{"compound": "BeGeN2", "space_group": "I-42d", "method": "TASK", "computed excess of the least direct gap over the band gap in TASK [eV]": 0.07}
{"compound": "Mg2HgTe3", "space_group": "P61", "method": "r2SCAN meta-GGA", "computed band gap [eV]": 1.7}
{"compound": "AuSrO₂", "space_group": "C2/m", "method": "r2SCAN meta-GGA", "volume [Å³ per atom]": 16}
{"compound": "Al₁₂Ga₁₂Os₇", "space_group": "Pm-3", "method": "r2SCAN meta-GGA", "density [g/cm³]": 8.71, "energy above competing phases [meV/atom]": 93, "cohesive energy [eV/atom]": 4.63}
{"compound": "Cd₃MgSb₄", "space_group": "Pc", "system": "temperature: 600, bands: hse06, carriers: holes, doping: 19", "method": "AMSET without the carriers' screening of phonons (r²SCAN's bands fitted to HSE06's, with spin-orbit coupling)", "mobility of holes at 600 K by AMSET [cm²/(V s)]": 105, "mobility of holes at 600 K by AMSET along the second-best axis [cm²/(V s)]": 56, "share of polar phonons in the pure crystal's scattering of holes at 600 K [%]": 98, "rate at which polar phonons scatter holes in the pure crystal at 600 K [per ps]": 53.7, "mobility with 10¹⁹ holes per cm³ at 600 K by AMSET [cm²/(V s)]": 89, "conductivity with 10¹⁹ holes per cm³ at 600 K by AMSET [S/cm]": 142}
{"compound": "Ga₂PTe", "space_group": "P-3m1", "method": "r2SCAN meta-GGA", "density [g/cm³]": 4.78, "energy above competing phases [meV/atom]": 57, "cohesive energy [eV/atom]": 3.26}
{"compound": "Ga₁₂Zn₅O₂N₁₄", "space_group": "Pm", "method": "HSE06 hybrid DFT", "computed least direct gap [eV]": 1.93}
{"compound": "Ir₃LaB₂", "space_group": "P6/mmm", "system": "double counting: fixed, kelvin: 600", "method": "r²SCAN+DMFT at 600 K with a fixed double counting, paramagnetic", "paramagnet's gap by DMFT [eV]": 0.0, "mass enhancement by DMFT": 1.06, "paramagnet's largest lasting local moment along one axis by DMFT [μB]": 0.00, "experimental value": "Ir3LaB2 (P6/mmm): band gap 0 eV (a metal, no gap)"}
{"compound": "Ga₂GeSbAs", "space_group": "Imm2", "method": "r²SCAN+rVV10", "magnetic moment [μB per atom]": 0.0}
{"compound": "Rb₃Ca₂W₂O₁₂As", "space_group": "C2/c", "method": "r2SCAN meta-GGA", "magnetic moment [μB per atom]": 0.0}
{"compound": "ZnCdSb₂", "space_group": "Pca2₁", "system": "temperature: 300", "method": "Boltzmann equation in r²SCAN", "mean lattice thermal conductivity at 300 K by the Boltzmann equation in r2SCAN [W/(m K)]": 0.51, "lattice thermal conductivity in its worst direction at 300 K by the Boltzmann equation in r2SCAN [W/(m K)]": 0.40, "ratio of the best direction's lattice thermal conductivity to the worst's at 300 K by the Boltzmann equation in r2SCAN": 1.45, "mean width of the phonons, as a share of their frequency, at 300 K by the Boltzmann equation in r2SCAN [%]": 7.88, "share of the lattice thermal conductivity that is tunnelling between modes at 300 K by the Boltzmann equation in r2SCAN [%]": 31.30}
{"compound": "Ca3LaHfTaO9", "space_group": "P21/c", "method": "r2SCAN meta-GGA", "volume [Å³ per atom]": 13}
{"compound": "IrPd2Ag", "space_group": "P4/mmm", "method": "r2SCAN meta-GGA", "shear modulus [GPa]": 74, "Young's modulus [GPa]": 195}
{"compound": "Zn₄SiO₆", "space_group": "I-42d", "system": "temperature: 300, bands: hse06, carriers: electrons, doping: 19", "method": "strained cells' levels (r²SCAN, without spin-orbit coupling)", "electrons' deformation potential [eV]": 4.2}
{"compound": "Tl2Zn3Te4", "space_group": "C2/c", "method": "HSE06 hybrid DFT", "computed least direct gap [eV]": 1.99}
{"compound": "Lu5Zr2TiN8", "space_group": "R-3m", "method": "r2SCAN meta-GGA", "width of the clear window above the lowest plasmon [eV]": 0.00, "width of the hyperbolic range of photon energy [eV]": 0.00, "chroma C*": 12, "lightness L*": 49, "redness a*": 12, "yellowness b*": 1}